Simulation summary

r2SCAN gives neutral V$_{U}$ in Rb$_{2}$UO$_{4}$ (rubidium monouranate) in I4/mmm (35 atoms/cell) (remark: doubtful) a calculated largest eigenvalue gap in the neighborhood of the Fermi level of 1.748 eV. HSE06 gives CdZnSSe in Pm a calculated largest eigenvalue gap in the neighborhood of the Fermi level of 1.825 eV and a calculated energy gap between occupied and unoccupied states of 1.825 eV. When Cd0.5Zn0.5S0.5Se0.5 (wurtzite, P63mc) is measured, the band gap is 2.45 eV (film, 300 K, optical transmission).